First-principles data

rhombohedral NaBe6Br13 (R-3)
functional: r²SCAN+rVV10
magnetic moment per atom: 0.00 Bohr magnetons per atom

cubic TlUO3 (Pm-3m)
functional: r2SCAN
enthalpy of formation: -2.77 eV per atom

(211) cubic CoRu3Si4 surface (Im-3m)
functional: r2SCAN
surface energy: 1.52 J/m2

monoclinic KSc3O5 (C2/m)
functional: r²SCAN+rVV10
shear modulus: 57 GPa
Young's modulus (Y): 145 GPa

(10-1) monoclinic Hg2InGa2AlS8 surface (C2)
functional: DD-RSH-CAM, as a correction to r²SCAN+rVV10
ionization energy (IE) calculated with the DD-RSH-CAM hybrid functional: 7.76 eV
EA (DD-RSH-CAM): 4.53 eV

Cu3AuTe2 (I4132)
functional: HSE06
theoretical min. direct gap: 0.37 eV

tetragonal NaPt2Al (P4/mmm)
functional: r²SCAN+rVV10
enthalpy of formation: -0.73 eV per atom

tetragonal Ru2GaAlGe (I4mm)
functional: r2SCAN
enthalpy of formation: -0.48 eV per atom

(113) monoclinic W3Ni4Pd4 surface (C2/m), no spin
functional: r2SCAN
work function Φ: 5.01 eV

trigonal Li4SrSi2S2 (P-3m1)
functional: r2SCAN
V/N: 18.9 Å³/atom

(130) orthorhombic LaNi4Rh surface (Cmmm)
functional: r2SCAN
surface energy: 1.87 J/m2

Ta2Mo3Ni7P11S2 (P3m1)
functional: r2SCAN
magnetic moment per atom: 0.00 Bohr magnetons per atom

monoclinic Lu2Hf2O7 (lutetium hafnate) (C2/m)
functional: a search for hops corrected in HSE06 (with a learned potential, which alone relaxed some or all structures)
HSE06 diffusion barrier for interstitial copper along the most favourable path: 0.27 eV

cubic IrAsTe (P213)
functional: r²SCAN+rVV10
V/N: 19.7 Å³/atom

(111) cubic MgCu4Sn surface (F-43m)
functional: RPBE
remark: on the Cu side of (111), nearest to Cu
activation barrier Ea for dissociating gaseous CO2 on the surface, calculated with the RPBE functional: 1.13 eV
DFT-RPBE transition state energy for dissociative chemisorption of CO2: 1.07 eV
final-state energy EFS for CO2 dissociation (adjacent fragments, RPBE): 0.91 eV

tetragonal CaGa6 (P4/mmm)
functional: r2SCAN
magnetic moment per atom: 0.00 Bohr magnetons per atom

hexagonal K2B3C13 (P6/mmm)
functional: r2SCAN
bulk modulus: 100 GPa

tetragonal Fe2AlB2 (P4/mbm)
functional: r2SCAN
bulk modulus: 250 GPa
measured: Fe2AlB2 (Cmmm): bulk modulus = 162.4 GPa (298 K, mechanical resonance)

ZnHfO3 (R-3c), compare: mixture
functional: RPBE
RPBE equilibrium volume: 12.45 Å³/atom
E_form (GGA-RPBE): -2.420 eV per atom

monoclinic ThHf2O6 (C2/m)
functional: HSE06
theoretical band gap: 6.70 eV

triclinic Ga7Te8Cl5 (P1)
functional: r²SCAN+rVV10
bulk modulus: 15 GPa

(100) tetragonal SrCoGa6 surface (P4/mmm), no spin
functional: r2SCAN
surface energy: 0.96 J/m2

TlBa2F5 (R3m)
functional: r²SCAN+rVV10
crystal density: 5.64 g/cm3
cohesive energy per atom: 5.01 eV per atom

trigonal Rb3P7 (trirubidium heptaphosphide) (P-3)
functional: r²SCAN+rVV10, with faces that a learned potential relaxed and DFT didn't
5 nm particle formation energy from slabs optimized with a machine learning potential rather than DFT: -0.426 eV per atom